Calculated properties

Ba2FeTaO6 (space group P4/mmm, tetragonal) by PET-OMat-S (machine-learned potential) (remark: not the ground state) -> elastic stiffness coefficient c44 96.50 GPa
cubic LaTiO3, -2.4% biaxial strain parallel to (001) by WC (remark: doubtful) -> E(ε) − E(0) 17.45 meV atom⁻¹
TeCrO6 (space group Amm2, orthorhombic) by r2SCAN+rVV10 -> atomic volume 13 Å³/atom
GaScN2 (space group P3m1, trigonal), constrained to the GaAlN2 lattice by GLLB-SC -> conduction-band effective mass 0.29 m₀
chalcopyrite LiGaTe2 (space group I-42d, tetragonal) by GGA-PBE -> orientationally averaged effective hole mass (harmonic average) 0.339 m₀
zinc-blende SiGe (space group F-43m) by GFN1-xTB (tight binding) -> VRH shear modulus G 38.87 GPa, E_VRH 99.68 GPa, elastic stiffness coefficient c11 114.1 GPa, elastic stiffness coefficient c12 57.40 GPa, elastic stiffness coefficient c44 48.03 GPa, ν_H 0.282
K4Pd3AuPb4 (space group C222, orthorhombic) by SevenNet-0 (machine-learned potential) -> formation energy from the elements -0.2 eV per atom
SnZnTe2 (space group P4mm) by rev-vdW-DF2 -> elastic stiffness coefficient c44 -4.75 GPa
TiTaNbN3 (space group Imm2, orthorhombic) by GGA-PBEsol -> formation energy from the elements -1.4 eV per atom
Na4BaCS (space group P-6m2, hexagonal), constrained to the Na4SrCS lattice by PW91 -> density of states within about 0.2 eV of the Fermi energy 0.436 states/eV per atom
CsMgF3 (space group Pm-3m), -1.5% uniaxial strain along [111] by MACE-MPA-0 (machine-learned potential) -> atomic volume 15 Å³/atom
MgCuO2 (space group Amm2) by GGA-PBEsol -> density of states within about 0.4 eV of the Fermi energy 0.298 states/eV per atom, maximum zone-centre phonon frequency ω_max of the modelled cell 565.4 cm-1
HfZrSi2O8 (space group C222, orthorhombic), ε_[100] = +1%, uniaxial by GGA-PBE -> atomic volume 12 Å³/atom
CoPd2Fe (space group P4/mmm, tetragonal) by PET-OMat-S (machine-learned potential) -> incompressibility 153 GPa
WVN2 (space group Imm2, orthorhombic) by PET-OMat-S (machine-learned potential) (remark: without LO-TO splitting) -> highest-frequency Γ mode without LO–TO splitting 657 cm-1
ScReC2 (space group P6_3/mmc, hexagonal) by GGA-PBEsol -> atomic volume 11 Å³/atom
TiAl3O6 (space group R3, rhombohedral) by rev-vdW-DF2 -> formation energy from the elements -3.2 eV per atom
BaTaO3 (space group Pm-3m, cubic) by CHGNet 0.3.0 (machine-learned potential) -> atomic volume 14 Å³/atom
B2 AuZn by LDA -> theoretical bandgap 0.0 eV [experimental value: band gap 0 eV (CsCl type, a metal, no gap)]
IrNi2Cu2Al5 (space group Cm) by PET-OMat-S (machine-learned potential) -> lowest zone-center optical phonon frequency (negative if imaginary) 95.39 cm-1
SnSeTe, sheet, +1.2% biaxial strain in its plane by LDA (remark: doubtful) -> electron work function 5.3 eV
layered hexagonal ScN, input structure: wurtzite (B4) by GGA-PBEsol -> E − E_rocksalt 146.6 meV atom⁻¹
Sn3GeS8, sheet, uniaxial ε = +3% along the shortest lattice translation by GGA-PBEsol -> length of lattice vector a 3.688 angstrom, unit-cell edge length b 12.32 angstrom, mean nearest-neighbour (NN) spacing 2.497 angstrom, vertical distance between the top and bottom atoms 3.017 angstrom, shortest center-to-vertex distance in the S coordination polyhedron 2.381 angstrom, longest S–X distance (X = first-shell neighbor) 2.582 angstrom
MoSeTe (space group P3m1, trigonal), +1.5% biaxial (0001) strain at constant perpendicular cell length by PBE0@PBE -> theoretical lowest direct band-gap energy E_dir 1.739 eV
Fe3Ge (space group Pm-3m) by PW91 (remark: without LO-TO splitting) -> highest-frequency Γ mode without LO–TO splitting 273 cm-1
anatase TiO2 (space group I41/amd) by PET-OMat-S (machine-learned potential) -> atomic volume 12 Å³/atom [experimental value: volume 11.17 Å³/atom (diffraction)]
La3In4Cl (space group I4/mcm, tetragonal), -4.5% biaxial strain parallel to (100) by PET-OMat-S (machine-learned potential) -> E(ε) − E(0) 44.60 meV atom⁻¹, average of the two in-plane principal stresses (tension taken as positive) -5.948 GPa
La2AgInSb4 (space group P-4m2, tetragonal), at p = 1.5 GPa by GGA-PBE -> atomic volume 27 Å³/atom
VSnS4 (space group P2/m, monoclinic) by GGA-PBE (remark: doubtful: it includes the strain energy of another functional's geometry) -> formation energy from the elements -0.5 eV per atom
Sc2Ge2O7 (space group Fd-3m, cubic), -0.8% biaxial strain parallel to (111) by GGA-PBEsol -> E(ε) − E(0) 1.819 meV atom⁻¹, average of the two in-plane principal stresses (tension taken as positive) -3.423 GPa
LiBr, sheet, biaxial strain ε_∥ = +0.8% by PBE+D4 -> electron affinity (EA) 1.9 eV
stannite-type Cu2CdSnSe4, -2.4% biaxial strain parallel to (001) by GGA-PBEsol -> E(ε) − E(0) 5.634 meV atom⁻¹, average of the two in-plane principal stresses (tension taken as positive) -1.598 GPa